DFT results

When Mo1 O8 Sr1 V2 in C2/m, monoclinic (biaxially strained by -2.25% in the (010) plane) is calculated with DFT-r2SCAN, the volume per atom is 14.7 Å³/atom.
When CdO in Fm-3m (+1% biaxial strain in the (001) plane) is calculated with DFT (LDA), the volume per atom is 12.8 Å³/atom. Measurements on unstrained CdO (Fm-3m) find a volume of 12.95 Å³/atom (diffraction).
We ran DFT-r2SCAN on ordered Hg₀.₆Zn₀.₄S in I4̄m2, tetragonal and found that its volume per atom is 23.3 Å³/atom.
We ran DFT-r2SCAN on Ge3 Se5 Sn3 Te1 in P4mm, tetragonal (biaxially strained by -1.6% in the (001) plane) and found that its volume per atom is 25.4 Å³/atom.
We ran rev-vdW-DF2 on Pt1 S6 Sn1 Ti1 in P3m1, trigonal (biaxially strained by -1.6% in the (0001) plane) and found that its volume per atom is 20.1 Å³/atom.
When Ag4 Nb1 in R3̄m, rhombohedral is calculated with DFT-r2SCAN, the volume per atom is 17.4 Å³/atom.
When Hf2Zr2TiO10 in R3m is calculated with MACE-MPA-0 (machine-learned potential), the volume per atom is 10.8 Å³/atom.
When Fe4 Pd3 Pt2 in Imm2, orthorhombic is calculated with DFT-r2SCAN, the volume per atom is 14.0 Å³/atom.
When C₈H₇SbTe₂ in P2₁, monoclinic (biaxially strained by -1.5% in the (001) plane) is calculated with r²SCAN+D3(BJ), the volume per atom is 13.9 Å³/atom.
When C₂H₄O₂SSe in Pc, monoclinic (-3% [010] uniaxial strain) is calculated with r²SCAN+D3(BJ), the volume per atom is 11.3 Å³/atom. Experiment gives unstrained C2H4O2SSe (Pc) a volume of 11.87 Å³/atom (173 K, diffraction).
We ran DFT-r2SCAN on Pb2Sn6Se7S in Cm and found that its volume per atom is 28.1 Å³/atom.
We ran SevenNet-0 (machine-learned potential) on OsTlBr6 in R-3m (-0.75% uniaxial strain along [11-20]) and found that its volume per atom is 35.3 Å³/atom.
When MnAu4Zn3 in I4/mmm is calculated with MACE-MPA-0 (machine-learned potential), the volume per atom is 16.3 Å³/atom.
We ran TPSSh on Br5 Cl1 Cs2 Hf1 in I4mm, tetragonal and found that its volume per atom is 39.1 Å³/atom.
When AgCu8 in R-3 is calculated with MACE-MPA-0 (machine-learned potential), the volume per atom is 12.8 Å³/atom.
When Cd5 Hg1 S3 Te3 in Cm, monoclinic (biaxially strained by -1.6% in the (001) plane) is calculated with DFT-HSE06, the volume per atom is 29.8 Å³/atom.
When Fe1 Pt3 in I4/mmm, tetragonal is calculated with PET-OMat-S (machine-learned potential), the volume per atom is 14.9 Å³/atom. In experiments on Fe1 Pt3 (Pm-3m), the volume is 14.42 Å³/atom (diffraction).
We ran CHGNet 0.3.0 (machine-learned potential) on Nb3 Ni4 in I4/mmm, tetragonal (biaxially strained by -0.75% in the (110) plane) and found that its volume per atom is 14.0 Å³/atom.
When Be3 Mg1 Te4 in P4̄3m, cubic is calculated with PET-OMat-S (machine-learned potential), the volume per atom is 25.6 Å³/atom.
We ran GFN1-xTB (tight binding) on Hf1 Ir8 in I4/mmm, tetragonal and found that its volume per atom is 16.6 Å³/atom.
We ran DFT-PBEsol on Ta1 Ti5 in P6/mmm, hexagonal and found that its volume per atom is 16.7 Å³/atom.
When double perovskite strontium aluminum niobate (+3.6% [111] uniaxial strain) is calculated with PET-OMAD-S (machine-learned potential), the volume per atom is 11.9 Å³/atom.
We ran r²SCAN+D3(BJ) on C₆H₈As₂ in P2₁/c, monoclinic and found that its volume per atom is 10.6 Å³/atom.
When Mo1 Nb1 Ta4 in C2/m, monoclinic is calculated with DFT-r2SCAN, the volume per atom is 17.6 Å³/atom.
When B1 Mn1 O3 in R3̄c, rhombohedral is calculated with PET-OMat-S (machine-learned potential), the volume per atom is 9.4 Å³/atom.
We ran DFT-PBEsol on Ag2 Cr1 Pt9 in P4/mmm, tetragonal (AFM, alternating (110) planes) and found that its volume per atom is 15.0 Å³/atom.
We ran DFT-PBEsol on Sc3NiCu2Al3 in P-62m and found that its volume per atom is 16.0 Å³/atom.
We ran MACE-MPA-0 (machine-learned potential) on rock-salt HgO in Fm-3m (at 4 GPa) and found that its volume per atom is 14.6 Å³/atom. Experiment gives HgO (Imm2) at ambient pressure a volume of 16.13 Å³/atom (diffraction).
We ran DFT-PBEsol on Co1 Cr5 in Cmmm, orthorhombic (remark: doubtful) and found that its volume per atom is 11.1 Å³/atom.
When Au7 Co1 Si2 in I4/mmm, tetragonal is calculated with MACE-MPA-0 (machine-learned potential), the volume per atom is 17.7 Å³/atom.
When C₂H₆Br₅SeTa in Cmc2₁, orthorhombic (biaxially strained by +0.8% in the (100) plane) is calculated with HSE06+D3(BJ), the volume per atom is 19.4 Å³/atom.
When Cd3 Se1 Te2 in P3̄m1, trigonal is calculated with DFT-r2SCAN, the volume per atom is 26.4 Å³/atom.